Computed values

DFT-PBEsol predicts that CdO (F-43m, cubic) (+1% isotropic strain within the (110) plane) has a volume of 16.4 Å³/atom. Experimentally, unstrained CdO (Fm-3m) has a volume of 12.94 Å³/atom (diffraction).
DFT-PBE gives Au₄In₃Sn (Pmm2, orthorhombic) a volume of 22.1 Å³/atom.